With PBEsol, we obtain for CaHgO2 in #194 a mean atomic volume of 17 Å³/atom.
Calculations on TiPd6In in #123 with r2SCAN yield a mean atomic volume of 15 Å³/atom.
Calculations on ZnPd2Cu in #225 (-0.8% (110) biaxial strain) with HSE06 yield a mean atomic volume of 14 Å³/atom.
Calculations on KRh2P2 in I4/mmm with HSE06 yield a mean atomic volume of 20 Å³/atom. As measured, it has a volume of 19.59 Å³/atom (diffraction).
Calculations on GaNbO4 (gallium niobate) in #63 with PBEsol yield a mean atomic volume of 13 Å³/atom. In experiments on GaNbO4 (C2), the volume is 12.59 Å³/atom (diffraction).
Calculations on W3Ge5As in #5 with PET-MAD-S 1.6 (machine-learned potential) yield a mean atomic volume of 15 Å³/atom.
Calculations on HfZrNi4Al2 in #187 with PET-OMat-S (machine-learned potential) yield a mean atomic volume of 15 Å³/atom.
Calculations on MgZrZn2 in #38 with PET-OMAD-S (machine-learned potential) yield a mean atomic volume of 18 Å³/atom.
With HISS, we obtain for CdMg4SSe4 in #119 a mean atomic volume of 26 Å³/atom.
With PBEsol, we obtain for BaNiS3 in #194 a mean atomic volume of 20 Å³/atom.
With MACE-MPA-0 (machine-learned potential), we obtain for Rb3AgBr2 in I4/mmm a mean atomic volume of 44 Å³/atom.
Calculations on Mg2ZnN2 in #12 with PBEsol yield a mean atomic volume of 13 Å³/atom.
Calculations on CoMo3 in #12 with PET-OMat-S (machine-learned potential) yield a mean atomic volume of 15 Å³/atom.
With rev-vdW-DF2, we obtain for PtNiCuAl3 in #99 a mean atomic volume of 13 Å³/atom.
With r2SCAN, we obtain for TbZnSn2 in #129 a mean atomic volume of 23 Å³/atom.
With MACE-MPA-0 (machine-learned potential), we obtain for MoCu in Pmma a mean atomic volume of 14 Å³/atom.
Calculations on BaAuSi2P3 in #11 with r2SCAN yield a mean atomic volume of 24 Å³/atom.
Calculations on Ag2Al2Se2TeS in #1 with mBEEF yield a mean atomic volume of 25 Å³/atom.
With AM05, we obtain for BaCaZn2Pb2 in P-3m1 a mean atomic volume of 28 Å³/atom.
Calculations on monoclinic V6C5 in #12 with r2SCAN yield a mean atomic volume of 10 Å³/atom. As measured, V6C5 (P3112) has a volume of 9.79 Å³/atom (diffraction).
Calculations on HfPt8 in I4/mmm with r2SCAN-L yield a mean atomic volume of 16 Å³/atom.
Calculations on ZrZnAl2 in Cmmm with PET-MAD-S 1.6 (machine-learned potential) yield a mean atomic volume of 17 Å³/atom.
Calculations on Cs2NaInI4 in #10 (+3% (001) biaxial strain) with PBEsol yield a mean atomic volume of 46 Å³/atom.
Calculations on CsKScBiSe4 in P2/m with PBEsol yield a mean atomic volume of 29 Å³/atom.
With rigid-ion Morse (force field), we obtain for monoclinic CaGe2O5 (-2% (001) biaxial strain) a mean atomic volume of 12 Å³/atom. When unstrained CaGe2O5 (P1) is measured, the volume is 11.28 Å³/atom (diffraction).
Calculations on CdHg2ZnSTe3 in #38 with Stillinger-Weber (force field) yield a mean atomic volume of 30 Å³/atom.
With PBEsol, we obtain for V6Mo3Ti2Cr in #71 a mean atomic volume of 14 Å³/atom.
With SevenNet-l3i5 (machine-learned potential), we obtain for L21 NbRu2Ga a mean atomic volume of 15 Å³/atom.
Calculations on K2AgPO4 in I-42m with PBEsol yield a mean atomic volume of 16 Å³/atom.
Calculations on 27R-SiC in R3m (-1.5% uniaxial strain along [1-100]) with PBEsol yield a mean atomic volume of 10 Å³/atom. When unstrained SiC (27-layer polytype, R3m) is measured, the volume is 10.34 Å³/atom (diffraction).
With r2SCAN, we obtain for Sr3CaAu in #221 a mean atomic volume of 46 Å³/atom.
With r2SCAN+SOC, we obtain for La5YIn2N2 in #139 a mean atomic volume of 26 Å³/atom.